Calculated properties

Crystal, Space group, Case, Functional, Calculated band gap [eV], measured
PdPtSi2, "P4/mmm, no. 123", -, DFT (LDA), 0.00, -
cristobalite-type boron arsenate, "I-4, no. 82", -, HSE06@PBE, 6.50, -
ordered K0.5Na0.5NbO3, "R3m, no. 160", -, HSE06@PBE, 4.23, -
ordered Ga0.5Al0.5BN2, "Amm2, no. 38", +2% uniaxial strain along [100], GW (G0W0@PBE), 4.48, -
ZrS2 (zirconium disulphide), "P-3m1, no. 164", -, PBE+D3(BJ), 0.65, band gap = 1.7 eV (1T)
ordered Hg0.5Zn0.5S, "P3m1, no. 156", at 1 GPa, DFT-r2SCAN, 0.90, -
rock-salt NaCl, Fm-3m, -1% uniaxial strain along [001], GW (G0W0@PBEsol), 8.02, "unstrained NaCl (NaCl structure, Fm-3m): band gap = 8.5 eV (approximate value)"
zinc-blende AlAs, F-43m, at 4 GPa, GW (G0W0@PBEsol), 1.95, AlAs (F-43m) at ambient pressure: band gap = 2.16 eV